Zn2MgSeTe2(1 0 0) slab in Imm2, t_film = 6.4 Å by PBEsol => calculated Eg (direct) 1.935 eV
YTaO4 in P21/c, (010) surface, 7.4 Å film by HSE06@PBE => calculated Eg (direct) 5.394 eV; vs expt.: bulk YTaO4 (C2/c): band gap = 5.0 eV (transmittance)
ZnSiN2(11-20) slab in R3m, t_film = 7.6 Å by HSE06@PBE => calculated Eg (direct) 2.490 eV
Y2ScAlO6, (11-20) film, about 8 Å thick, with Se for the outermost O by HSEsol => calculated Eg (direct) 3.770 eV
ReAgO4 scheelite(0 0 1) slab, t_film = 8.7 Å by PW91 => calculated Eg (direct) 2.530 eV
CaSrPBr(1 1 0) slab in P4/mmm, t_film = 6.1 Å by PBEsol+D3(BJ) => calculated Eg (direct) 0.892 eV
BaSiN2 in Cmce by MS2 => calculated Eg (direct) 3.307 eV; vs expt.: band gap = 4.1 eV (powder, diffuse reflectance)
alpha-GeSe in Pnma, two-dimensional structure, number of layers: 3 by HSE06 => calculated Eg (direct) 1.440 eV; vs expt.: GeSe (Pnma): smallest direct gap = 1.52 eV (nanostructure, 4 layers, diffuse reflectance)
In2SeS in R3m, two-dimensional structure, number of layers: 1 by r2SCAN+D3(BJ) => calculated Eg (direct) 2.210 eV
WSSe in P3m1, two-dimensional structure, number of layers: 1 by PBE+D3(BJ) => calculated Eg (direct) 1.814 eV; vs expt.: WSSe (alloy, P63/mmc): optical gap = 1.77 eV (1 layer, micro-photoluminescence peak)
Pb3SnSe2Te2(1 0 0) slab in C2/m, t_film = 21.6 Å by WC => calculated Eg (direct) 0.207 eV
SnGeSb4Te8 in Cm, two-dimensional structure, number of layers: 1 by HSE06@PBE => calculated Eg (direct) 0.644 eV